When Ir₂RhAl₃ (Cmmm, orthorhombic) is calculated with DFT-PBEsol, the bulk modulus K is 235 GPa.
We ran DFT-PBEsol on LaHf2Zn (P4/mmm) and found that its elastic modulus C13 is 69.45 GPa, its elastic modulus C33 is 102.4 GPa, its elastic modulus C44 is 55.52 GPa, its intraband plasma frequency ω_p (isotropic average) is 3.586 eV, its in-plane Drude plasma frequency is 3.876 eV and its ρ_0λ averaged over transport directions is 17.44 10⁻¹⁶ Ω m².
When YAg₂GaS₄ (I-4, tetragonal) is calculated with MACE-MPA-0 (machine-learned potential), the V/N is 24.8 Å³/atom.
We ran DFT-HSE06 on Ba₂IrZnO₆ (Fm-3m, cubic) (at 12 GPa) (remark: not the ground state) and found that its net spin moment is 0.30 μB per atom.
When CaAu₂AgZn₂ (P-3m1, trigonal) is calculated with DFT-PBEsol, the E_f is -0.41 eV atom⁻¹.
When AgPS (Pnma, orthorhombic) (+2.4% biaxial strain in the (001) plane, other dimensions held) is calculated with PET-OMAD-S (machine-learned potential), the strain energy is 9.252 meV atom⁻¹ and the average in-plane normal stress (+ tensile, − compressive) is 2.868 GPa.
When BaCa₄Cd (P4/mmm, tetragonal) (+1.5% biaxial strain in the (001) plane) is calculated with DFT-HSE06, the V/N is 42.4 Å³/atom.
We ran DFT-PBEsol on Ge₂Sn₅C (Pmm2, orthorhombic) and found that its V/N is 26.2 Å³/atom.
Experiment gives ZrS2 (1T trigonal, P-3m1) a highest zone-centre phonon of 334 cm⁻¹ (300 K, micro-Raman spectroscopy). We ran DFT-PBEsol on ZrS₂ (Fd-3m, cubic) (remark: without LO-TO splitting) and found that its highest Γ-point phonon frequency is 328 cm^-1.
We ran DFT-PBEsol on Ca₂AuCuP₂ (P-6m2, hexagonal) (+1% biaxial strain in the (10-10) plane) and found that its min. optical phonon freq. at Γ (imag. as negative) is 69.74 cm^-1.
When CaAu (Cmcm) is calculated with DFT-HSE06, the calculated band-gap energy is 0.00 eV.
When Ca2HfZrP4 (P2/m) (on the lattice of Sr2HfZrP4) is calculated with DFT-PBEsol, the ⟨d_NN⟩ is 2.743 Å and the avg. NN distance at the Ca site (6 neighbors) is 2.938 Å.
We ran DFT-r2SCAN on K₃Na₆As₂P (Immm, orthorhombic) (-3% biaxial strain in the (010) plane) and found that its strain energy is 6.901 meV atom⁻¹ and its average in-plane normal stress (+ tensile, − compressive) is -1.595 GPa.
We ran HSE12s on Cd₂Zn₅Te₇ (R3m, rhombohedral) and found that its calculated min. direct gap is 1.895 eV.
In experiments on unstrained BeO (P63mc), the band gap is 10.59 eV (ground-state structure, not zinc-blende). When BeO (P4₂/mnm, tetragonal) (+1% biaxial strain in the (110) plane) is calculated with DFT-HSE06, the calculated min. direct gap is 8.906 eV.
We ran mBEEF on TiIr₅P (P4/mmm, tetragonal) and found that its E_f is -0.59 eV atom⁻¹.
We ran DFT-r2SCAN on Ta3WMo2 (P4/mmm) and found that its min. optical phonon freq. at Γ (imag. as negative) is 65.11 cm^-1.
We ran DFT-HSE06 on Zn₃CdO₂S₂ (C2, monoclinic) (+2% biaxial strain in the (001) plane) and found that its V/N is 16.8 Å³/atom.
When BaSrAl₄S₄Se₄ (C222, orthorhombic) (at 4 GPa) is calculated with DFT-r2SCAN, the maximum first-shell bond length around barium is 3.219 Å and the relative volume change is -8.987 %.
When Hf₂NbIrO₈ (Cmm2, orthorhombic) is calculated with DFT-r2SCAN, the a-axis length is 6.742 Å, the lattice parameter b is 6.761 Å, the length of lattice vector c is 6.279 Å, the density is 8.936 g/cc and the ⟨d_NN⟩ is 2.012 Å.
When Ti2RuAl (Immm) is calculated with MACE-MPA-0 (machine-learned potential) (remark: without LO-TO splitting), the highest Γ-point phonon frequency is 253 cm^-1.
When LaRu2Al2B (P4/mmm) is calculated with DFT-r2SCAN, the DOS near E_F (about ±0.2 eV) is 0.341 states/eV per atom, the intraband plasma frequency ω_p (isotropic average) is 3.057 eV, the in-plane Drude plasma frequency is 2.734 eV, the ω_p ∥ c is 3.616 eV, the ρ_0λ averaged over transport directions is 23.95 10⁻¹⁶ Ω m² and the in-plane ρ_0 × λ (⊥ c) is 27.64 10⁻¹⁶ Ω m².
When BaSrAsI (R3m) (+1.6% biaxial strain in the (11-20) plane, other dimensions held) is calculated with DFT-PBEsol (remark: without LO-TO splitting), the highest Γ-point phonon frequency is 143 cm^-1.
We ran DFT-PBEsol on WCu₆Sn (P4/mmm, tetragonal) and found that its DOS near E_F (about ±0.2 eV) is 0.360 states/eV per atom, its Hill-averaged shear modulus G_H is 39.11 GPa, its aggregate Young's modulus Y (VRH) is 108.6 GPa, its elastic modulus C11 is 261.5 GPa, its elastic modulus C12 is 59.40 GPa and its elastic modulus C13 is 163.3 GPa.
When RuPdP (P4/nmm, tetragonal) is calculated with DFT-PBEsol, the E_f is -0.50 eV atom⁻¹.
When AgTlGeSe₄ (I-4, tetragonal) (on the lattice of AgInGeSe4) is calculated with DFT-r2SCAN (remark: doubtful), the ε_s is 14.2.
We ran DFT-r2SCAN on Ca₂OTe (P4/nmm, tetragonal) and found that its min. optical phonon freq. at Γ (imag. as negative) is 61.03 cm^-1, its directionally averaged lattice thermal conductivity κ_L at 300 K is 5.481 W/(m·K), its κ_lat ⊥ c at 300 K is 5.989 W/(m·K), its c-axis κ_lat at 300 K is 4.463 W/(m·K) and its κ_l,avg (300 K, no isotope scattering) is 5.574 W/(m·K).
We ran OFR2 on HfCu₂Zn (P4/mmm, tetragonal) (on the lattice of HfIr2Zn) and found that its DOS near E_F (about ±0.2 eV) is 0.842 states/eV per atom.
We ran DFT-r2SCAN on YZr3 (Pmm2) (remark: doubtful: the average over energy may be far from the value at the Fermi level itself, and can even change the other way) and found that its DOS near E_F (about ±0.2 eV) is 0.834 states/eV per atom and its Fermi velocity averaged over the Fermi surface is 2.736 10⁵ m/s.
When Ba₂GaTaO₆ (Fm-3m, cubic) is calculated with MACE-MPA-0 (machine-learned potential), the polycrystalline longitudinal sound velocity is 5.734 km/s, the shear sound speed (polycrystalline) is 3.209 km/s and the Debye temperature (elastic) is 445.9 K.
When In₃AuSb₄ (I-42m, tetragonal) (on the lattice of In3GaSb4) is calculated with DFT-r2SCAN, the DOS near E_F (about ±0.2 eV) is 0.578 states/eV per atom.
When In₂Ga₂AlAs₅ (I-4m2, tetragonal) is calculated with PET-OMat-S (machine-learned potential) (remark: without LO-TO splitting), the highest Γ-point phonon frequency is 347 cm^-1.